Crystal; Symmetry; System; Method; Remark; Result; experiment
α-lithium gallate; -; -; QSGW; -; least direct gap by QSGW 8.38 eV; LiGaO2 (Pna21): band gap 5.6 eV (powder, optical band gap)
Nd₃SbO₇; Cmcm, orthorhombic; -; r2SCAN; -; formation energy -3.10 eV per atom; -
Sr₂Ca₂Bi₂S; I4/mmm, tetragonal; -; r2SCAN+rVV10; -; calculated band gap 1.08 eV; -
ScNi₄Au; F-43m, cubic; (110) surface; r2SCAN; -; surface energy 2.05 J/m²; -
Y₅Nb₂O₁₂; P-1, triclinic; -; r2SCAN; -; formation energy -3.59 eV per atom; -
LaLuTe₆; Amm2, orthorhombic; (001) surface; r2SCAN+rVV10; -; surface energy 0.19 J/m²; -
La3YO6; Ia-3; -; r2SCAN; -; electronic permittivity by r2SCAN 3.96; -
Cs₂NiSb₂; Cmcm, orthorhombic; (010) surface; the study of adsorption in HSE06 (starting from r2SCAN's structures); at this coverage; "adsorption energy of H by HSE06 0.827 eV; adsorption energy of H less that of CO by HSE06 0.97 eV"; -
YAl2Si2; P-3m1; (10-12) surface; r2SCAN; -; work function 4.26 eV; -
Al5O6(BO3); Cmc21; -; G0W0@r2SCAN; -; calculated band gap by G0W0 8.33 eV; -
GaRuO4; I41md; (100) surface; r2SCAN; -; surface energy 1.01 J/m²; -
zinc metavanadate; Pbcn, orthorhombic; -; HSE06; -; calculated least direct gap 3.52 eV; ZnV2O6 (C2/m): smallest direct gap 2.6 eV (powder, diffuse reflectance)